Computed values

Within BEEF-vdW, Ni2O7Y2 [Fd-3m] is found to have a volume per atom of 11.2 Å3/atom. Within DFT-LDA, Ag6Si [P4/mmm] is found to have a volume per atom of 16.5 Å3/atom. cubic potassium metatantalate (P4mm before relaxation) was studied in GGA-PBEsol, where its volume per atom equals 12.7 Å3/atom. When it is measured, the volume is 12.69 Å³/atom (298 K, diffraction). Within r²SCAN+rVV10, Cd2CuS4Sn [Imm2] is found to have a volume per atom of 22.1 Å3/atom. Cd2Mg3S3Se2 [Imm2] (-1.6% biaxial strain in the (010) plane) was studied in GGA-PBEsol, where its volume per atom equals 24.4 Å3/atom. Within r²SCAN, Cl6KNaSr2 [R3] (uniaxial [11-20] strain of +1.5%) is found to have a volume per atom of 31.2 Å3/atom. ScCu3O6 [Cmmm] (-0.5% uniaxial strain along [010]) was studied in GGA-PBEsol, where its volume per atom equals 10.1 Å3/atom. Within r²SCAN, AgCoNi5 [R3m] is found to have a volume per atom of 11.6 Å3/atom.